Relaxed structures from a DFT study of Fe on Ga's site in GaP (F-43m)

They can include metastable forms and reference structures, such as a clean host or a free molecule. Learned potentials proposed many of the starting structures, and made any amorphous part.

A periodic cell (FeGa26P27, charge -1, net moment 2 μB), relaxed in DD-RSH-CAM:
54
Lattice="-8.178 0 8.178 0 8.178 8.178 -8.178 8.178 0" pbc="T T T"
P -4.09 4.086 4.089
P -6.815 6.821 4.077
P -9.537 9.547 4.078
Ga -5.459 5.46 5.45
Ga -8.178 8.18 5.444
Ga -10.905 10.894 5.456
P -6.814 4.09 6.815
P -9.545 6.817 6.813
P -4.083 6.815 6.809
P -12.285 9.544 6.82
P -6.807 9.541 6.81
P -9.541 12.265 6.815
Ga -8.178 5.452 8.179
Fe -16.315 8.154 8.18
Ga -10.916 8.179 8.178
Ga -5.441 8.178 8.177
Ga -13.646 10.906 8.21
Ga -8.18 10.899 8.177
Ga -10.892 13.643 8.194
P -9.547 4.096 9.544
P -12.282 6.821 9.543
P -6.811 6.816 9.545
P -9.549 9.54 9.547
P -4.083 9.55 9.54
P -12.259 12.273 9.532
P -6.816 12.266 9.536
P -9.527 14.991 9.522
P -14.996 9.561 9.551
Ga -10.907 5.467 10.903
Ga -13.646 8.217 10.891
Ga -8.18 8.178 10.913
Ga -16.335 10.91 10.892
Ga -10.914 10.909 10.915
Ga -5.463 10.898 10.905
Ga -13.624 13.625 10.909
Ga -8.198 13.639 10.89
Ga -10.879 16.341 10.875
P -9.545 6.82 12.279
P -12.264 9.529 12.274
P -6.82 9.539 12.284
P -15.003 12.269 12.269
P -9.531 12.268 12.266
P -12.257 15.004 12.26
Ga -13.621 10.911 13.623
Ga -16.344 13.634 13.635
Ga -10.909 13.622 13.626
Ga -13.646 16.328 13.646
Ga -10.885 8.215 13.653
Ga -8.208 10.897 13.652
P -9.53 9.54 15.009
P -12.262 12.262 15.006
P -14.994 14.965 14.992
Ga -10.884 10.896 16.33
Ga -13.635 13.632 16.334

A periodic cell (FeGa26P27, charge -1, net moment 4 μB), relaxed in DD-RSH-CAM:
54
Lattice="-8.178 0 8.178 0 8.178 8.178 -8.178 8.178 0" pbc="T T T"
P -4.091 4.092 4.089
P -6.819 6.821 4.08
P -9.543 9.546 4.08
Ga -8.182 8.182 5.445
Ga -5.455 5.467 5.451
Ga -10.9 10.907 5.454
P -6.809 4.091 6.811
P -9.544 6.812 6.814
P -4.082 6.818 6.818
P -12.273 9.547 6.812
P -6.81 9.544 6.811
P -9.54 12.275 6.817
Ga -8.179 5.446 8.179
Ga -10.912 8.181 8.175
Ga -5.445 8.181 8.18
Ga -13.638 10.904 8.2
Ga -8.18 10.907 8.177
Ga -10.902 13.634 8.202
Fe -8.172 16.326 8.182
P -9.547 4.09 9.547
P -12.274 6.818 9.539
P -6.812 6.813 9.544
P -9.546 9.542 9.546
P -4.083 9.546 9.544
P -14.988 9.566 9.544
P -12.269 12.264 9.537
P -6.816 12.274 9.537
P -9.564 14.968 9.564
Ga -10.904 5.465 10.905
Ga -13.644 8.209 10.889
Ga -8.177 8.18 10.912
Ga -16.335 10.903 10.894
Ga -10.912 10.909 10.914
Ga -5.458 10.905 10.9
Ga -13.624 13.625 10.909
Ga -8.202 13.632 10.901
Ga -10.898 16.339 10.897
P -9.538 6.818 12.277
P -12.265 9.528 12.269
P -6.812 9.543 12.276
P -14.997 12.264 12.265
P -9.534 12.263 12.272
P -12.265 14.999 12.267
Ga -10.888 8.208 13.648
Ga -13.62 10.909 13.621
Ga -8.198 10.901 13.641
Ga -16.331 13.634 13.633
Ga -10.909 13.623 13.625
Ga -13.633 16.339 13.635
P -9.538 9.56 14.992
P -12.26 12.26 15
P -14.966 14.969 14.971
Ga -10.891 10.898 16.335
Ga -13.629 13.632 16.331

A periodic cell (FeGa26P27, charge +1), relaxed in DD-RSH-CAM with forces of up to 0.21 eV/Å left:
54
Lattice="-8.178 0 8.178 0 8.178 8.178 -8.178 8.178 0" pbc="T T T"
Ga -5.459 2.755 2.719
Ga -2.749 0.076 2.752
Ga -8.165 5.461 2.761
P -4.09 4.091 4.088
P -6.804 6.82 4.109
P -9.528 9.548 4.106
Ga -5.43 0.078 5.422
Ga -8.182 2.703 5.49
Ga -2.72 2.756 5.456
Ga -10.895 5.453 5.465
Ga -5.446 5.456 5.461
Ga -8.172 8.178 5.468
P -6.814 4.081 6.823
P -9.538 6.814 6.82
P -4.094 6.827 6.819
P -12.251 9.549 6.823
P -6.813 9.558 6.814
P -9.533 12.283 6.818
Ga -5.471 2.714 8.181
Ga -8.179 5.45 8.178
Ga -13.628 5.475 8.183
Ga -2.727 5.478 8.169
Ga -10.893 8.181 8.183
Ga -5.464 8.182 8.174
Ga -8.177 10.914 8.179
Fe -8.165 16.205 8.187
P -9.543 4.08 9.533
P -12.263 6.825 9.539
P -6.819 6.813 9.536
P -15.051 9.447 9.476
P -4.104 9.549 9.532
P -9.544 9.559 9.542
P -12.266 12.263 9.544
P -6.824 12.286 9.539
P -9.541 15.017 9.576
Ga -8.18 2.708 10.871
Ga -10.911 5.455 10.894
Ga -5.461 5.456 10.892
Ga -13.643 8.197 10.901
Ga -8.183 8.18 10.887
Ga -10.903 10.913 10.914
P -9.552 6.821 12.246
P -15 12.252 12.247
P -12.264 9.541 12.27
P -6.83 9.55 12.251
P -9.531 12.251 12.29
P -12.266 14.978 12.268
Ga -8.196 5.463 13.596
Ga -10.884 8.199 13.64
Ga -13.63 10.912 13.623
P -12.265 12.262 14.992
P -14.988 15.017 14.956
P -9.471 9.439 15.067
Ga -10.879 10.885 16.346

A periodic cell (FeGa26P27, charge +1, net moment 2 μB), relaxed in DD-RSH-CAM:
54
Lattice="-8.178 0 8.178 0 8.178 8.178 -8.178 8.178 0" pbc="T T T"
Ga -2.744 0.034 2.736
Ga -5.459 2.739 2.725
Ga -0.014 2.72 2.72
Ga -2.72 5.446 2.728
Ga -8.167 5.466 2.737
Ga -5.427 8.176 2.747
P -4.088 4.085 4.09
P -6.81 6.819 4.1
P -9.538 9.539 4.098
Ga -5.44 0.033 5.436
Ga -2.72 2.742 5.453
Ga -5.456 5.446 5.453
Ga -10.896 5.455 5.457
Ga -8.176 8.18 5.461
Ga -5.455 10.909 5.457
P -6.822 4.076 6.814
P -9.537 6.811 6.819
P -4.105 6.82 6.807
P -12.252 9.541 6.814
P -6.817 9.547 6.817
P -9.535 12.278 6.819
Ga -5.454 2.72 8.158
Ga -8.179 5.445 8.178
Ga -13.611 5.46 8.196
Ga -2.738 5.47 8.153
Ga -10.894 8.181 8.181
Ga -5.461 8.182 8.178
Ga -8.176 10.915 8.18
Ga -2.724 10.895 8.172
P -9.542 4.076 9.535
P -12.249 6.815 9.548
P -6.821 6.811 9.535
P -9.537 9.547 9.541
P -4.101 9.545 9.537
P -12.271 12.262 9.544
P -6.816 12.277 9.54
P -14.946 9.528 9.583
P -9.583 14.97 9.583
Ga -5.464 5.459 10.895
Ga -8.177 8.181 10.898
Ga -10.898 10.909 10.902
P -9.546 6.822 12.259
P -12.264 9.549 12.269
P -6.822 9.544 12.263
P -14.993 12.262 12.266
P -9.538 12.264 12.267
P -12.267 14.98 12.267
Ga -8.194 5.473 13.623
Ga -10.915 8.189 13.623
Ga -8.191 10.893 13.638
P -9.57 9.522 14.973
P -12.262 12.262 14.992
P -14.935 14.965 14.963
Fe -16.35 16.35 16.354

A periodic cell (FeGa26P27, charge +1, net moment 4 μB), relaxed in DD-RSH-CAM:
54
Lattice="-8.178 0 8.178 0 8.178 8.178 -8.178 8.178 0" pbc="T T T"
Ga -2.731 0.028 2.731
Ga -5.452 2.733 2.726
Ga -8.174 5.454 2.736
Ga -2.728 5.461 2.731
P -4.088 4.082 4.09
P -6.815 6.815 4.092
P -9.535 9.54 4.092
Ga -5.448 0.028 5.446
Ga -5.448 5.461 5.449
Ga -8.183 2.734 5.457
Ga -2.725 2.734 5.452
Ga -10.899 5.461 5.456
Ga -8.177 8.183 5.457
P -6.812 4.088 6.811
P -9.538 6.811 6.819
P -4.091 6.816 6.815
P -12.263 9.538 6.82
P -6.815 9.54 6.815
P -9.539 12.263 6.815
Ga -10.9 2.734 8.175
Ga -5.453 2.737 8.176
Ga -13.619 5.453 8.185
Ga -8.179 5.452 8.178
Ga -2.738 5.452 8.171
Ga -10.898 8.185 8.18
Ga -5.456 8.185 8.177
Ga -8.178 10.911 8.178
Fe -8.171 16.32 8.185
P -9.545 4.087 9.544
P -12.262 6.815 9.542
P -6.819 6.812 9.536
P -14.996 9.533 9.536
P -9.539 9.54 9.543
P -4.09 9.541 9.534
P -12.273 12.261 9.545
P -6.815 12.262 9.543
P -9.561 14.971 9.557
Ga -8.177 2.737 10.902
Ga -5.457 5.464 10.9
Ga -13.626 8.191 10.906
Ga -8.178 8.184 10.902
Ga -10.903 10.912 10.904
P -9.541 6.816 12.267
P -12.267 9.541 12.267
P -6.822 9.543 12.266
P -14.988 12.259 12.263
P -9.541 12.261 12.271
P -12.265 14.987 12.269
Ga -8.181 5.453 13.617
Ga -10.906 8.193 13.628
Ga -13.629 10.912 13.632
P -9.53 9.523 15.005
P -12.261 12.263 14.993
P -14.974 14.97 14.975

A periodic cell (FeGa26P27, net moment 1 μB), relaxed in DD-RSH-CAM:
54
Lattice="-8.178 0 8.178 0 8.178 8.178 -8.178 8.178 0" pbc="T T T"
Ga -2.717 0.025 2.718
Ga -2.721 5.442 2.728
Ga -8.185 5.46 2.731
P -4.092 4.079 4.094
P -6.812 6.81 4.095
P -9.531 9.541 4.093
Ga -5.467 0.026 5.468
Ga -5.46 5.444 5.461
Ga -10.905 5.456 5.458
Ga -8.175 8.173 5.457
Ga -10.901 10.905 5.458
P -6.82 4.067 6.819
P -9.539 6.811 6.824
P -4.094 6.811 6.813
P -12.268 9.542 6.829
P -6.814 9.542 6.817
P -9.542 12.267 6.82
Fe -8.189 0.027 8.187
Ga -8.179 5.438 8.181
Ga -13.63 5.458 8.182
Ga -2.729 5.46 8.183
Ga -10.906 8.173 8.187
Ga -5.455 8.173 8.178
Ga -13.647 10.891 8.206
Ga -8.18 10.905 8.183
P -9.539 4.069 9.544
P -6.823 6.811 9.542
P -9.546 9.543 9.548
P -4.091 9.541 9.534
P -12.274 12.265 9.542
P -6.817 12.267 9.546
P -9.545 14.976 9.546
P -12.263 6.808 9.553
P -14.982 9.502 9.557
Ga -5.457 5.457 10.907
Ga -13.623 8.188 10.915
Ga -8.185 8.175 10.909
Ga -16.331 10.894 10.896
Ga -10.912 10.909 10.912
Ga -5.458 10.903 10.905
P -9.547 6.81 12.271
P -12.271 9.538 12.271
P -6.828 9.543 12.272
P -14.998 12.269 12.273
P -9.543 12.268 12.271
P -12.269 14.999 12.272
Ga -8.175 5.467 13.641
Ga -10.914 8.192 13.626
Ga -13.627 10.91 13.631
Ga -8.211 10.896 13.643
P -9.562 9.516 14.979
P -12.266 12.268 15.001
P -14.989 14.983 15.008
Ga -10.895 10.894 16.334

A periodic cell (FeGa26P27, net moment 5 μB), relaxed in DD-RSH-CAM:
54
Lattice="-8.178 0 8.178 0 8.178 8.178 -8.178 8.178 0" pbc="T T T"
Ga -2.725 2.726 0.004
Ga -5.447 5.447 0.004
Ga -2.733 0.012 2.735
Ga -0.001 2.728 2.728
Ga -8.183 5.447 2.738
Ga -2.732 5.453 2.733
Ga -5.451 8.184 2.733
P -4.091 4.083 4.095
P -6.817 6.816 4.091
P -9.537 9.543 4.094
Ga -0.003 5.448 5.45
Ga -5.45 0.011 5.451
Ga -8.185 2.725 5.459
Ga -10.907 5.451 5.456
Ga -5.454 5.454 5.452
Ga -8.18 8.175 5.458
Ga -2.729 8.183 5.455
Ga -10.903 10.902 5.459
Ga -5.454 10.905 5.455
P -6.813 4.088 6.814
P -9.541 6.811 6.822
P -4.091 6.815 6.817
P -12.269 9.543 6.824
P -6.816 9.54 6.819
P -9.541 12.267 6.821
Ga -5.457 2.728 8.183
Ga -8.18 5.443 8.181
Ga -2.736 5.448 8.179
Ga -10.905 8.176 8.183
Ga -5.456 8.175 8.182
Ga -8.18 10.902 8.182
Fe -8.177 16.321 8.186
P -12.27 6.816 9.546
P -6.82 6.811 9.544
P -14.997 9.54 9.543
P -9.543 9.541 9.547
P -4.093 9.543 9.541
P -12.271 12.263 9.544
P -6.82 12.269 9.544
P -9.547 4.09 9.55
P -9.561 14.981 9.561
Ga -5.456 5.451 10.908
Ga -8.181 8.176 10.908
Ga -10.908 10.904 10.909
Ga -5.457 10.905 10.905
P -9.544 6.814 12.272
P -12.268 9.541 12.274
P -6.821 9.544 12.271
P -14.998 12.263 12.27
P -9.544 12.261 12.275
P -12.269 14.994 12.271
P -9.539 9.535 15.005
P -12.265 12.261 14.999
P -14.979 14.981 14.983
